With PET-OMat-S (machine-learned potential), we obtain for TlGaBi2 (P4/mmm) (+0.8% uniaxial strain along [100]) a strain energy of 0.181 meV per atom and a uniaxial stress (tension positive) of 0.255 GPa. With DFT (PBE), we obtain for AlGaInAs3 (P3m1, trigonal) a volume of 26 Å^3/atom. With DFT (PBE), we obtain for LiLa2ZnTl2 (P-6m2) an enthalpy of formation of -0.3 eV atom⁻¹. Calculations on HfCrW (Imma) with SevenNet-0 (machine-learned potential) yield a frequency of the lowest Γ-point optical mode (negative values denote imaginary frequencies) of 64.97 cm-1. Calculations on SnSi7 (R3, rhombohedral) (on the lattice of GeSi7) with DFT (LDA) yield a N(E) within ~0.2 eV of EF of 0.127 states/eV per atom. Calculations on ferroelectric orthorhombic ZrO2 with DFT (PBEsol) yield an aggregate shear-wave velocity VS of 4.151 km/s and a Debye temperature (elastic) of 615.2 K. Experiment gives ZrO2 (phase not stated) a transverse speed of sound of 3660 m/s, or 3.66 km/s (ceramic, sample density 5.70 g/cm3). With PBEsol+D3, we obtain for cubic TlCsCl3 (Fm-3m, cubic) (+1.5% uniaxial strain along [111]) an average electron effective mass of 0.19 m_0. With DFT (r2SCAN), we obtain for Rh an elastic stiffness constant C44 of 194.5 GPa. As measured, Rh (Fm-3m) has a C44 of 184.1 GPa (single crystal, 300 K). Calculations on InAlN2 (Cm) (Cm order with 58% unlike pairs) with DFT (PBEsol) yield an energy relative to the P3m1 ordering of -40.43 meV per atom. Calculations on Ti2SrBaO6 (Pm, monoclinic) with GW (G0W0@PBE) yield a calculated energy gap of 3.5 eV. In the lab, Ba0.5Sr0.5TiO3 (alloy, Pm-3m) shows an optical gap of 3.96 eV (film). With DFT (PBE), we obtain for Ti2Zr3Hf3O16 (C2, monoclinic) (+1% biaxial strain in the (010) plane, other dimensions held) a calculated minimum direct band gap of 3.422 eV. Calculations on CrPtO2 (C2/m, monoclinic) with DFT (PBE) yield a N(E) within ~0.4 eV of EF of 0.182 states/eV per atom and a largest atomic spin magnetic moment of 2.566 μ_B. Calculations on Co2LaCaO6 (Fm-3m, cubic) with DFT (PBEsol) yield a volume of 10 Å^3/atom. Calculations on HgCdS2 (P3m1, trigonal) (+2% uniaxial strain along [0001]) with Stillinger-Weber (force field) yield a frequency of the lowest Γ-point optical mode (negative values denote imaginary frequencies) of 73.94 cm-1. Calculations on VFeCa2O6 (C2/m, monoclinic) with PBE+U yield a net spin moment of 0.0 μB per atom. Calculations on elpasolite ScNaCs2Cl6 with vdW-DF2 yield a volume of 30 Å^3/atom. Calculations on Mg3SSeTe (P3m1, trigonal) with DFT (PBEsol) yield a reciprocal of the direction-averaged inverse hole effective mass of 0.487 m_0, a GH of 13.79 GPa, an E_VRH of 37.53 GPa, an elastic stiffness constant C11 of 65.61 GPa and an elastic stiffness constant C12 of 37.18 GPa. With MACE-MPA-0 (machine-learned potential), we obtain for GaInAsBi (P3m1) an incompressibility of 42 GPa. With PET-MAD-S 1.6 (machine-learned potential), we obtain for TiBiO3 (Pm-3m, cubic) (at 2 GPa) a volume of 12 Å^3/atom. Calculations on NiIrSi (F-43m, cubic) with DFT (r2SCAN) yield a N(E) within ~0.2 eV of EF of 0.838 states/eV per atom and a Fermi-surface average of vF of 3.525 10⁵ m/s. With WC, we obtain for Mn2YbSb2 (P-3m1, trigonal) (-3% biaxial strain in the (0001) plane) a largest atomic spin magnetic moment of 3.455 μ_B. Measurements on unstrained Mn2YbSb2 (P-3m1) find an ordered moment of 3.6 μB (for Mn, give or take 0.1, by neutron diffraction). With DFT (r2SCAN), we obtain for InScYN3 (P3m1, trigonal) a Debye temperature (elastic) of 591.2 K. Calculations on B4N3As (Imm2) (on the lattice of B4N3P) with PBE+D3(BJ) yield a N(E) within ~0.2 eV of EF of 0.057 states/eV per atom. Calculations on InP (+2% biaxial strain in the (001) plane, other dimensions held) with DFT (LDA) yield a strain energy of 9.283 meV per atom and a direction-averaged in-plane stress σip (positive for tension) of 2.818 GPa.